Simulation summary

* Po2Bi2Se in R-3m, neutral selenium on the bismuth site (SeBi), periodic cell with 35 atoms: HSE06+D3(BJ) computed widest band gap in the vicinity of the Fermi level 0.470 eV, computed energy gap between occupied and unoccupied states 0.000 eV
* hexagonal delafossite CuScO2: rev-vdW-DF2+U computed widest band gap in the vicinity of the Fermi level 2.404 eV, computed energy gap between occupied and unoccupied states 2.404 eV [experiment: CuScO2 (phase not stated): band gap 3.5 eV]
* Zn4MgS3Te2 in Cm: GW (G0W0@r2SCAN) computed widest band gap in the vicinity of the Fermi level 1.678 eV, computed energy gap between occupied and unoccupied states 1.678 eV
* rubidium gold cadmium sulfide (RbAuCdS2) in Pcca: HSE06 computed widest band gap in the vicinity of the Fermi level 2.962 eV, computed energy gap between occupied and unoccupied states 2.962 eV [experiment: RbAuCdS2 (orthorhombic): band gap 2.81 eV]
* W2SSe2Te in P3m1, neutral selenium on the tungsten site (SeW) (next to 3 S and 3 Se), periodic cell with 24 atoms: GW (G0W0@r2SCAN) (remark: doubtful) computed widest band gap in the vicinity of the Fermi level 0.419 eV, computed energy gap between occupied and unoccupied states 0.419 eV
* Ge2TeS2 in Cc: HSE06 computed widest band gap in the vicinity of the Fermi level 2.177 eV, computed energy gap between occupied and unoccupied states 2.177 eV
* alpha-UO3 in P-3m1: PBEsol+SOC computed widest band gap in the vicinity of the Fermi level 1.394 eV, computed energy gap between occupied and unoccupied states 1.394 eV [experiment: UO3 (P-3m1): band gap 2.26 eV (film, UV-vis spectroscopy)]
* barium zirconium tungsten nitride (BaZrWN4) in P2_1/m, neutral vacancy on the nitrogen sublattice (VN) (site 2 of 3), periodic cell with 28 atoms: r2SCAN computed widest band gap in the vicinity of the Fermi level 0.944 eV, computed energy gap between occupied and unoccupied states 0.255 eV